Computed values

formula, space group, system, theory, theoretical minimum vertical band gap [eV], expt.
orthorhombic GeHfO4, Cmmm, "(100)-oriented surface, 13.1-Å-thick slab", HSE06@PBE, 2.774, -
GeCSi4, P-1, -, HSE06@PBE, 1.159, -
zinc-blende aluminum arsenide, F-43m, "(110)-oriented surface, 8.0-Å-thick slab", WC, 1.620, bulk AlAs (F-43m): smallest direct gap 3.0 eV (298 K)
rock-salt RbF, Fm-3m, "(001) surface, 5.7 Å film", r²SCAN, 5.606, bulk RbF (Fm-3m): band gap 10.3 eV